In2AlP3 [P3m1], (11-20) surface, 8.2 Å film by vdW-DF-cx → calculated band-gap energy 1.4 eV
rhombohedral Bi₂Se₃, free-standing 2D crystal, 2-layer by LDA → calculated band-gap energy 0.4 eV [observed: Bi2Se3 (tetradymite-type, 6 quintuple layers, R-3m): optical gap 0.5 eV (few layers, film, 6 layers, optical absorption)]
InGaAlSb₃ [Imm2] by PBE+D3 → calculated band-gap energy 0.4 eV
zinc-blende GaP (110) surface [F-43m], thickness t = 5.8 Å by PBE+D4 → calculated band-gap energy 0.4 eV [observed: bulk GaP (cubic, F-43m): band gap 2.26 eV (300 K)]
MgSiN₂ (11-20) surface [P3m1], thickness t = 7.7 Å by r2SCAN → calculated band-gap energy 2.1 eV [observed: bulk MgSiN2 (wurtzite-type superstructure, orthorhombic, Pna21): band gap 5.6 eV (powder, X-ray absorption and emission spectroscopy)]
zinc-blende ZnTe (110) surface, thickness t = 17.5 Å by GLLB-SC → calculated band-gap energy 2.3 eV [observed: bulk ZnTe (zincblende, F-43m): band gap 2.28 eV (300 K)]
B₂NP (11-20) surface [P3m1], thickness t = 7.2 Å by PBE → calculated band-gap energy 1.0 eV
LiNbO3-type MgSiO₃ (11-20) surface, thickness t = 7.3 Å by LDA → calculated band-gap energy 3.4 eV [observed: bulk MgSiO3 (enstatite, Pbca): band gap 8.8 eV (300 K, normal-incidence specular reflectance)]
Mg₃P₂ [P-3m1] by vdW-DF-cx → calculated band-gap energy 1.2 eV [observed: Mg3P2 (Ia-3): band gap 1.6 eV (approximate value)]
Sb₂SSeTe [P2₁/m], free-standing 2D crystal, 2-layer by PBE+D3(BJ) → calculated band-gap energy 0.3 eV
Hg₂ZnTe₃ (010) surface [Imm2], thickness t = 13.3 Å by HSE06 → calculated band-gap energy 1.3 eV
ZnSiN₂ [P3m1] by HSE06@PBE → calculated band-gap energy 2.2 eV